{"compound": "rhombohedral Sm6CrO12(31-42) surface", "space_group": "R-3", "system": "spin-unpolarized", "method": "r2SCAN", "remark": "may be polar", "γ_surf [J/m^2]": 0.81}
{"compound": "monoclinic Pb4Hf3TiO12", "space_group": "Pm", "method": "r2SCAN", "cell volume per atom [Å3/atom]": 13.9}
{"compound": "cubic BaTaO3", "space_group": "Pm-3m", "system": "compare: mixture", "method": "BEEF-vdW against the same mixture relaxed again", "BEEF-vdW decomposition energy ΔE_d (compound minus competing-phase mixture) [meV/atom]": 60}
{"compound": "PtBe2", "space_group": "Fddd", "method": "r2SCAN", "mass density [g/cc]": 11.34, "atomisation energy per atom [eV atom⁻¹]": 5.07, "density of states at the Fermi energy [per eV per atom]": 0.138}
{"compound": "monoclinic YZrO3", "space_group": "C2", "method": "r2SCAN", "cell volume per atom [Å3/atom]": 13.8}
{"compound": "hexagonal Al10As4S9", "space_group": "P6_3", "method": "HSE06", "calculated band gap [eV]": 3.61}
{"compound": "Sc6Al2N", "space_group": "Fm-3m", "system": "(111) surface", "method": "r2SCAN", "γ_surf [J/m^2]": 1.29}
{"compound": "cubic Ag3Sn3Ge2P6", "space_group": "I-43m", "method": "HSEsol", "calculated lowest direct bandgap [eV]": 1.34, "calculated band gap with SOC [eV]": 1.32, "mass density [g/cc]": 5.57, "energy above the convex hull of competing phases [meV/atom]": 67}
{"compound": "rhombohedral scandium carbodiimide (Sc2(CN2)3)", "space_group": "R-3c", "method": "r2SCAN", "ion-clamped dielectric constant (r²SCAN)": 4.32}
{"compound": "orthorhombic chromic oxide (Cr2O3)", "space_group": "Pbca", "method": "r2SCAN+U", "magnetic moment [μB/atom]": 0.00}
{"compound": "ZnSb2", "space_group": "Pna21", "method": "r2SCAN", "bulk modulus B_0 [GPa]": 44}
{"compound": "rhombohedral InAl3O6", "space_group": "R3", "method": "r2SCAN", "cell volume per atom [Å3/atom]": 9.4}
{"compound": "Cu5S2Cl3", "space_group": "C2", "system": "(211) surface", "method": "PBEsol", "γ_surf [J/m^2]": 0.22}
{"compound": "MgAlBiTe", "space_group": "R3m", "method": "r2SCAN+rVV10", "remark": "with spin-orbit coupling", "energy above the convex hull of competing phases [meV/atom]": 73}
{"compound": "trigonal Li15Mg9Pd11AgSn12", "space_group": "P3m1", "system": "wavelength: 633, thickness: 10", "method": "PBEsol", "a* (CIE 1976 L*a*b*)": 0.00, "b*": -30, "C*_ab": 30, "total solar absorptance of a smooth, flat surface [%]": 34, "luminous transmittance in daylight (10 nm film) [%]": 65, "hyperbolic bandwidth [eV]": 0.00}
{"compound": "tetragonal MgTiTeO6", "space_group": "P4_2nm", "system": "temperature: 300", "method": "Boltzmann equation in PET-MAD, on a structure that the potential relaxed and DFT didn't", "MLIP-BTE fraction of phonon thermal conductivity arising from intermode tunneling at room temperature [%]": 3.48, "fractional four-phonon scattering rate Γ_4/Γ_tot of heat-carrying phonons at room temperature from the Boltzmann transport equation (BTE) using an ML interatomic potential [%]": 2.8, "phonon mean free path at 50% cumulative lattice thermal conductivity at room temperature (BTE, machine-learning potential) [nm]": 61.8, "BTE-calculated a-axis lattice thermal conductivity κ_L at room temperature using a machine learning potential (MLP) [W/(m·K)]": 13.60, "lattice thermal conductivity κ_b at room temperature from BTE calculations with an ML potential [W/(m·K)]": 13.60, "c-axis lattice thermal conductivity at room temperature from the Boltzmann transport equation with a machine-learned potential [W/(m·K)]": 13.33}
{"compound": "hexagonal ZrTi", "space_group": "P-6m2", "system": "start: r²SCAN", "method": "G₀W₀@r2SCAN", "τ_e at 2 eV (G₀W₀) [fs]": 3.3, "inelastic mean free path of electrons at 2 eV from one-shot GW [nm]": 0.8, "inelastic lifetime τ of 2 eV holes in the G0W0 approximation [fs]": 2.9, "hole IMFP at 2 eV (G0W0) [nm]": 0.7, "inelastic mean free path of electrons at 5 eV from one-shot GW [nm]": 0.2}
{"compound": "orthorhombic Ba2CuO3", "space_group": "Immm", "method": "r2SCAN+U, with PBEsol+U's ε∞", "low-frequency dielectric constant": 19.1}
{"compound": "triclinic dysprosium disilicate (Dy2Si2O7)", "space_group": "P-1", "method": "r2SCAN", "cell volume per atom [Å3/atom]": 11.9, "experiment": "volume 12.03 Å³/atom (293 K, diffraction)"}
{"compound": "rhombohedral Ba3ScRuO6", "space_group": "R-3c", "method": "r2SCAN", "shear elastic modulus [GPa]": 49, "elastic modulus (E) [GPa]": 128}
{"compound": "SbP", "space_group": "Fm-3m", "system": "(311) surface", "method": "r2SCAN", "γ_surf [J/m^2]": 0.24}
{"compound": "triclinic Sc7Ti4N12", "space_group": "P-1", "method": "r2SCAN", "bulk modulus B_0 [GPa]": 213}
{"compound": "hexagonal Y3CuSnS7", "space_group": "P6_3", "method": "r2SCAN", "mass density [g/cc]": 4.35, "energy above the convex hull of competing phases [meV/atom]": 17, "atomisation energy per atom [eV atom⁻¹]": 5.00, "experiment": "density 4.468 g/cm³ (hexagonal, X-ray density)"}
{"compound": "monoclinic tetrafluoroethene (C2F4)", "space_group": "P2_1/c", "method": "rev-vdW-DF2", "magnetic moment [μB/atom]": 0.00}